Calculations on a neutral rhodium vacancy (V_Rh) (site 1 of 2) in Y4Rh3Au in #123 (32-atom cell) with vdW-DF2 yield a density of states within about 0.4 eV of the Fermi energy of 0.634 states/eV per atom. Calculations on germanium incorporated on the aluminum sublattice (Ge_Al) in BaZn3Al4 in #123 (1 in 16) with DFT-PBEsol yield a density of states within about 0.4 eV of the Fermi energy of 0.339 states/eV per atom. With GW (G0W0@PBE), we obtain for the (101) surface of Ag2HgI4 in I-42m (5.7 Å film) a calculated smallest direct gap of 4.093 eV. When Ag2HgI4 (I-4) is measured, the band gap is 2.45 eV (nanostructure, diffuse reflectance). Calculations on nickel incorporated on the chromium sublattice (Ni_Cr) in CrMnRh4Al2 in #123 (1 in 4) with N12 (remark: doubtful: it includes the strain energy of another functional's geometry) yield a substitutional energy of -0.03 eV. With r2SCAN-L, we obtain for Ag4AlGa in #150 (remark: doubtful: it includes the strain energy of another functional's geometry) a ΔE_mix vs. P-62m Ag2Al and P-62m Ag2Ga of 2.214 meV/atom. With DFT (r2SCAN), we obtain for bromine incorporated on the selenium sublattice (Br_Se) (3-fold site) in LaZr4Se8 in #166 (1 in 16) a lattice constant a of 7.589 Å, a c of 21.24 Å, an average of the 3 shortest interatomic distances from the doping site of 2.838 Å and a per-atom volume change ΔV/V0 of -0.111 %. With HSE12s, we obtain for a neutral Ca vacancy (5-fold site) in Ca5Ge3 in I4/mcm (32-atom cell) (remark: doubtful: the average over energy may be far from the value at the Fermi level itself, and can even change the other way) a density of states within about 0.4 eV of the Fermi energy of 0.431 states/eV per atom. With MGGAC, we obtain for a nanosheet of CdAt2 in #166 (3 layers) an ionization potential (IP) of 6.37 eV.